Computed values

We ran AM05 on MgVPO6 (Cm) (remark: doubtful: it includes the strain energy of another functional's geometry) and found that its E_form is -2.31 eV per atom.
We ran hybrid DFT (HSE06) on MnRu3Ga4 (P4/mmm) (remark: doubtful) and found that its elastic stiffness c44 is 70.86 GPa, its Poisson's ratio (Voigt–Reuss–Hill average) is 0.295, its isotropic aggregate VP is 5.309 km/s, its transverse sound velocity vt of the polycrystalline aggregate is 2.864 km/s and its Debye temperature derived from elastic moduli is 394.5 K.
When rock-salt stannous telluride (Fm-3m) (+1.5% strain along [111], no Poisson relaxation) is calculated with hybrid DFT (HSE06), the calculated minimum direct band gap is 0.357 eV and the optical transition energy (median) is 1.717 eV. Experiment gives unstrained SnTe (Fm-3m) a band gap of 0.18 eV.
When Cs4PtO4 (C2/m) (under biaxial strain of +3% in the (001) plane, other dimensions fixed) is calculated with DFT (r2SCAN), the DOS within ~0.2 eV of EF is 1.321 states/eV per atom, the strain energy Es is 9.494 meV atom⁻¹ and the half-trace of the in-plane stress tensor (compression negative) is 1.955 GPa.
When Cu10AlPt (P-62m) is calculated with vdW-DF-cx, the DOS within ~0.4 eV of EF is 0.360 states/eV per atom.
We ran HLE16 on Sc2GeSe4 (C2/m) and found that its calculated minimum direct band gap is 1.244 eV.
When AgCuHgGeS4 (I-4) (-2% uniaxial strain along [100]) is calculated with PET-MAD-S 1.6 (machine-learned potential), the V/N is 21.4 Å3/atom.
We ran DFT (r2SCAN) on YC12 (Fm-3m) and found that its DOS within ~0.4 eV of EF is 0.285 states/eV per atom.
When ScAg5 (C2/m) is calculated with DFT (r2SCAN), the lattice constant a is 9.340 angstrom, the b is 4.031 angstrom, the c lattice constant is 5.990 angstrom, the crystal density is 9.041 g/cm³, the average nearest-neighbor distance is 2.902 angstrom and the β (conventional cell) is 107.9 °.
We ran DFT (r2SCAN) on Tl2MgFCl3 (Immm) and found that its conduction-band effective mass is 0.38 m₀.
We ran hybrid DFT (HSE06) on TiNi2Si6 (P-3m1) (-3% (0001) biaxial strain) and found that its calculated energy band gap is 0.00 eV.
We ran r²SCAN+D3(BJ) on InAlSe3 (Cmc2_1) (+1.5% (010) biaxial strain) and found that its V/N is 26.1 Å3/atom.
When IrAlO4 (Pmmm) (ordered, space group Pmmm, 0% unlike pairs) is calculated with MACE-MPA-0 (machine-learned potential), the V/N is 10.3 Å3/atom.
We ran hybrid DFT (HSE06) on PdPt5B2 (Immm) (cell parameters taken from PdNi5B2) and found that its calculated energy band gap is 0.00 eV.
We ran DFT (r2SCAN) on trigonal elemental selenium (P3_221) (remark: doubtful: it relaxed to a cell whose proportions differ from the given one's by over 8%) and found that its V/N is 29.3 Å3/atom. As measured, it has a volume of 27.10 Å³/atom (diffraction).
We ran rev-vdW-DF2 on CdAsI (P2_1/m) (+1.5% (001) biaxial strain) and found that its calculated energy band gap is 0.00 eV.
We ran hybrid DFT (HSE06) on AgCuAl2S4 (I-42m) (+0.5% (001) biaxial strain) and found that its εzz (z normal to the (001) plane) is -0.651 %.
When Mo4AuGeC2 (P-6m2) is calculated with rMS-RPBEl, the DOS within ~0.2 eV of EF is 0.561 states/eV per atom.
When NpCr2Ge2 (I4/mmm) is calculated with PBEsol+U, the DOS within ~0.2 eV of EF is 1.701 states/eV per atom, the spin polarization P close to the Fermi level is 77.86 % and the largest atomic spin magnetic moment is 3.577 Bohr magnetons.
We ran TPSS on caesium hexafluoroosmate(V) (R-3m) ([1-100] axis strained uniaxially by -0.5%) and found that its largest atomic spin magnetic moment is 1.408 Bohr magnetons.
When RuPt (P4/mmm) is calculated with DFT (r2SCAN), the DOS within ~0.2 eV of EF is 1.330 states/eV per atom and the average Fermi velocity is 4.885 10⁵ m/s.
When RbKH2S2O6 (P1) ([001] axis strained uniaxially by +1.5%) is calculated with PET-OMAD-S (machine-learned potential), the V/N is 14.5 Å3/atom.
We ran HSE06+BSE on CaOF (C2/m) (+3.6% biaxial strain in the (001) plane) and found that its EB of the lowest-lying direct exciton is 3.436 eV, its energy of the lowest optically active exciton is 5.209 eV and its refractive index n at 589 nm with electron-hole interaction is 1.682.
When Cd2Al2Se3Te2 (P-3m1) is calculated with HSE06+D3, the calculated energy band gap is 1.81 eV.